Calculated properties

SevenNet-0 (machine-learned potential) gives MgB$_2$TiO$_6$ [R$\bar{3}$] a volume of 9.4 Å³/atom.

PBEsol predicts that GaAl$_2$N$_3$ [Cmc2$_1$] (under biaxial strain of -0.8% in the (001) plane) has a volume of 10.6 Å³/atom.

PBEsol gives VPtTe$_4$ [P2/m] a volume of 24.7 Å³/atom.

PBEsol gives Al$_8$As$_7$Sb [Pm] (uniaxial strain ∥ [010]: -2.4%) a volume of 23.4 Å³/atom.

PBE gives hexagonal close-packed nickel a volume of 10.9 Å³/atom. Experimentally, Ni (Fm-3m) has a volume of 10.94 Å³/atom (diffraction).

r²SCAN gives L10 AuCu [P4/mmm] (under biaxial strain of -1% in the (001) plane) a volume of 14.5 Å³/atom. In experiments on unstrained AuCu (P4/mmm), the volume is 14.39 Å³/atom (diffraction).

PBE+U gives Rb$_6$TiVO$_7$ [Pc] a volume of 22.0 Å³/atom.

PBEsol gives ZnCdAl$_4$O$_8$ [F$\bar{4}$3m] a volume of 10.0 Å³/atom.

MACE-MPA-0 (machine-learned potential) predicts that In$_3$AlO$_6$ [R3] (under biaxial strain of +1.2% in the (10$\bar{1}$0) plane) has a volume of 12.1 Å³/atom.

PBEsol predicts that BaCaZr$_2$O$_6$ [P4/mmm] has a volume of 14.2 Å³/atom.

SevenNet-0 (machine-learned potential) predicts that GaIn5N6 [P3m1] (-1.2% uniaxial strain along [0001]) has a volume of 15.3 Å³/atom.

revTPSS predicts that HfCoNiSi2 [I-4m2] (-2.4% biaxial strain in the (001) plane) has a volume of 12.7 Å³/atom.

SevenNet-l3i5 (machine-learned potential) gives Zr3TiO8 [I-42m] (-2% biaxial strain in the (110) plane) a volume of 11.3 Å³/atom.

PET-OMat-S (machine-learned potential) predicts that Nb$_3$Mo$_3$AgAl [Pmm2] has a volume of 16.8 Å³/atom.

PBEsol predicts that Ba$_2$SrSi$_6$ [P$\bar{3}$m1] (under biaxial strain of -1.5% in the (10$\bar{1}$0) plane) has a volume of 23.5 Å³/atom.

PBE+D3 gives CdZn$_2$O$_3$ [Cm] (uniaxial strain ∥ [100]: +1.5%) a volume of 13.6 Å³/atom.